Computed values

Crystal	Space group	Method	Remark	Result	measured
Fddd Sc2Te3(001) on P42/mnm SnO2(100)	-	r2SCAN+rVV10 with HSE06 band edges	-	valence offset (film less substrate) 3.62 eV; conduction offset (film less substrate) 1.10 eV	-
Nb5B6(010)/trigonal La2O3(0001) interface	-	r2SCAN+rVV10	this method failed a lab check: work of separation	work of separation 2.26 J/m²	-
Fm-3m CeO2(110) on Fd-3m Si(110), fit 2	-	r2SCAN+rVV10 with HSE06 band edges	-	valence offset (film less substrate) -2.40 eV; conduction offset (film less substrate) -0.0400 eV	-
In0.1875Al0.75Ga0.0625As/GaAs0.8125P0.1875 interface (substrate: GaAs(001))	-	HSE06 + spin-orbit coupling	-	electron barrier from the first layer into the second -0.0839 eV; hole barrier from the first layer into the second -0.297 eV; calculated first layer's gap 1.84 eV; calculated second layer's gap 1.46 eV	-
In0.375Al0.625P/In0.5625Al0.4375P interface (substrate: GaAs(001))	-	HSE06 + spin-orbit coupling	-	electron barrier from the first layer into the second 0.170 eV; hole barrier from the first layer into the second -0.108 eV; calculated first layer's gap 2.14 eV; calculated second layer's gap 2.20 eV	-
AgAlTe2	I-42d	HSEsol	-	energy of formation -0.47 eV/atom	-
HgF2(100)/Ca3Ti2O7(100) interface	-	r2SCAN+rVV10	-	work of separation 1.84 J/m²; shortest distance across 2.10 Å; interface dipole 4.15 eV	-
Na2Se(111)/rhombohedral Ga2O3(0001) interface	-	r2SCAN+rVV10	-	work of separation 1.77 J/m²; shortest distance across 2.31 Å; interface dipole -2.61 eV	-
AlInAs2(100) [zincblende (110)]/WSe2(0001) interface, coincidence cell 2	-	r2SCAN+rVV10	-	work of separation 0.266 J/m²; shortest distance across 3.46 Å; interface dipole 0.0722 eV	-
Fm-3m Au(100) on I-43d Th3P4(100)	-	r2SCAN+rVV10	this method failed a lab check: work of separation	work of separation 2.19 J/m²	-
Ir(110)–1L α-In2Se3 (tetrahedral In down) interface	-	r2SCAN+rVV10 with HSE06 band edges	the sheet didn't stay whole; this method failed a lab check: a barrier's change between two contacts, against spectra	electron barrier 0.0461 eV; hole barrier 1.49 eV	-
PtSe2(0001)/CoAl(110) interface	-	r2SCAN+rVV10	-	work of separation 1.35 J/m²; shortest distance across 2.27 Å; contact potential -0.0422 eV	-
Ni3S2(10-11)/Cu2CdGeS4(010) interface	-	r2SCAN+rVV10	-	shortest distance across 2.29 Å; interface dipole 0.0243 eV	-
Ti3B4(001)/YF3(010) interface	-	r2SCAN+rVV10	-	shortest distance across 2.08 Å; interface dipole 1.11 eV	-
bilayer PdSe2	-	r2SCAN+rVV10	-	normal stiffness 76.1 GPa/nm; shear stiffness 26.6 GPa/nm; gap between the layers' outermost nuclei 2.42 Å	-
Sc3Ni2Si3	Cmcm	r2SCAN meta-GGA	-	volume 15.6 Å³/atom	volume = 15.80 Å³/atom (diffraction)
ScAl3(110)/bcc W(110) interface, coincidence cell 4	-	r2SCAN+rVV10	-	work of separation 3.67 J/m²; shortest distance across 2.46 Å; contact potential -0.879 eV	-
Ni(111) on MoN(0001)	-	r2SCAN+rVV10	-	work of separation 3.63 J/m²; work of adhesion (at most twice the metal's surface energy) 3.63 J/m²; contact angle 62.1 degrees; spacing 1.24 Å	-
Cu(001) on SnO2(110) (rutile structure)	-	r2SCAN+rVV10	-	spacing 1.48 Å	-
YPt2(110)/cubic ZnS(110) interface	-	r2SCAN+rVV10	this method failed a lab check: work of separation	work of separation 1.52 J/m²	-
Pm-3m ScPt3(100) on P42/mnm CrO2(100)	-	r2SCAN+rVV10	-	work of separation 3.24 J/m²; shortest distance across 1.96 Å; contact potential -2.06 eV	-
CoGa(110)/cubic GaN(110) interface	-	r2SCAN+rVV10 with HSE06 band edges	this method failed a lab check: a barrier's change between two metals on one substrate	electron barrier 1.17 eV; hole barrier 1.83 eV	-
P63/mmc V2AlC(0001) on Fm-3m LiBr(100)	-	r2SCAN+rVV10	this method failed a lab check: work of separation	work of separation 0.761 J/m²	-
FeB(110)/Bi2O2S(011) interface	-	r2SCAN+rVV10	this method failed a lab check: work of separation	work of separation 1.57 J/m²	-
zircon scandium vanadate	-	r2SCAN meta-GGA	-	volume 11.7 Å³/atom	volume = 11.72 Å³/atom (diffraction)
LaOI/PbFI van der Waals heterostructure	-	r2SCAN+rVV10	-	binding energy 9.51 meV/Å²; spacing 3.83 Å; interface dipole 0.0335 eV	-
Sb(0001)/La2Zr2O7(110) interface	-	r2SCAN+rVV10 with HSE06 band edges	this method failed a lab check: a barrier's change between two metals on one substrate	electron barrier 3.10 eV; hole barrier 2.44 eV	-
BeSiN2(010)/AlF3(11-20) interface, coincidence cell 2	-	r2SCAN+rVV10	-	work of separation 1.73 J/m²; shortest distance across 1.63 Å; interface dipole -1.16 eV	-
K(100)/MgCN2(01-12) interface	-	r2SCAN+rVV10	-	shortest distance across 2.89 Å; interface dipole 0.217 eV	-
TmMg(110)/ZnTe(110) interface	-	r2SCAN+rVV10 with HSE06 band edges	this method failed a lab check: a barrier's change between two metals on one substrate; 4f levels left out	electron barrier 0.847 eV; hole barrier 1.19 eV	-
Zn0.8125Cd0.1875Se0.75Te0.25/Zn0.875Cd0.125S0.1875Se0.0625Te0.75 interface (substrate: MgSe(001))	-	HSE06 + spin-orbit coupling	-	electron barrier from the first layer into the second 0.421 eV; hole barrier from the first layer into the second -0.342 eV; calculated first layer's gap 1.65 eV; calculated second layer's gap 1.73 eV	-
NaMgAs(101)/SnS(100) interface	-	r2SCAN+rVV10	-	work of separation 0.639 J/m²; shortest distance across 2.59 Å; interface dipole -0.990 eV	-